Calculated properties

| Compound | Symmetry | System | Method | Mean atomic volume [Å3/atom] | expt. |
|---|---|---|---|---|---|
| rock salt PbSe | Fm-3m, no. 225 | - | DFT (PBEsol) | 28.4 | volume 28.71 Å³/atom (diffraction) |
| antifluorite Li<sub>2</sub>Se | - | - | PBE+D3(BJ) | 16.9 | volume 18.05 Å³/atom (diffraction) |
| AuPt<sub>3</sub> | Pm-3m, no. 221 | - | PET-OMAD-S (machine-learned potential) | 15.5 | - |
| GaScIn2N4 | R-3m | - | PET-OMAD-S (machine-learned potential) | 11.4 | - |
| β-Cu<sub>2</sub>BaS<sub>2</sub> | - | - | r2SCAN meta-GGA | 19.1 | Cu2BaS2 (Pnma): volume 19.67 Å³/atom (diffraction) |
| cubic BaF<sub>2</sub> | Fm-3m, no. 225 | +1.2% uniaxial strain along [001] | WC | 19.7 | unstrained BaF2 (Fm-3m): volume 19.86 Å³/atom (diffraction) |
| Al<sub>2</sub>ScN<sub>3</sub> | I-4m2, no. 119 | - | r2SCAN meta-GGA | 11.7 | - |
| white tin (Sn) | - | - | r2SCAN meta-GGA | 27.6 | volume 27.06 Å³/atom (298 K, diffraction) |
| TaMoN2 | Pmm2 | - | r2SCAN meta-GGA | 10.4 | - |
| rock salt ScN | - | - | DFT (PBE) | 11.5 | volume 11.39 Å³/atom (diffraction) |
| PtS | P42/mmc | - | SevenNet-0 (machine-learned potential) | 19.1 | volume 18.36 Å³/atom (diffraction) |
| K<sub>2</sub>S | Fm-3m, no. 225 | at 6 GPa | PBEsol+D3(BJ) | 26.0 | K2S (Fm-3m) at ambient pressure: volume 33.65 Å³/atom (diffraction) |
| AlH3 | R-3c | +2% biaxial strain in the (10-10) plane | DFT-LDA | 8.0 | unstrained AlH3 (Pnnm): volume 9.52 Å³/atom (293 K, diffraction) |
| Au<sub>5</sub>Ba | P6/mmm, no. 191 | - | MACE-MPA-0 (machine-learned potential) | 23.0 | volume 21.23 Å³/atom (diffraction) |
| NiLaC<sub>2</sub> | Amm2, no. 38 | - | DFT (PBEsol) | 13.5 | - |
| VTiB<sub>2</sub> | P4/mmm, no. 123 | - | DFT-LDA | 10.1 | - |
| cubic Al<sub>3</sub>Zr | - | - | PW91 | 17.4 | Al3Zr (I4/mmm): volume 17.26 Å³/atom (diffraction) |
| BAl<sub>2</sub>P<sub>2</sub>As | I-4m2, no. 119 | - | DFT (PBEsol) | 18.0 | - |
| SnAuLi<sub>2</sub> | F-43m, no. 216 | at 4 GPa | DFT-LDA | 15.4 | SnAuLi2 (F-43m) at ambient pressure: volume 16.68 Å³/atom (diffraction) |
| TiLu<sub>3</sub>N<sub>4</sub> | Pm-3m, no. 221 | - | PET-OMAD-S (machine-learned potential) | 11.8 | - |
| half-Heusler TiCoSb | F-43m | at 2 GPa | AM05 | 16.2 | - |
| SrGaSiH | P3m1 | +2.4% biaxial strain in the (0001) plane | PET-OMat-S (machine-learned potential) | 19.6 | unstrained SrGaSiH (P3m1): volume 19.00 Å³/atom (diffraction) |
| AlBaSiH | P3m1, no. 156 | -1.6% uniaxial strain along [0001] | revPBE+D3(BJ) | 19.9 | - |
| CaMg2Sb2 | P-3m1 | - | DFT-LDA | 26.7 | volume 28.51 Å³/atom (diffraction) |